We ran BEEF-vdW on Sc$_4$AgNi$_2$Hg (R$\bar{3}$m) and found that its cell volume per atom is 18.8 Å³ per atom.
We ran rVV10 on C3H5N9 (P-1) (at 4.5 GPa) and found that its cell volume per atom is 8.2 Å³ per atom. When C3H5N9 (P-1) at ambient pressure is measured, the volume is 9.92 Å³/atom (150 K, diffraction).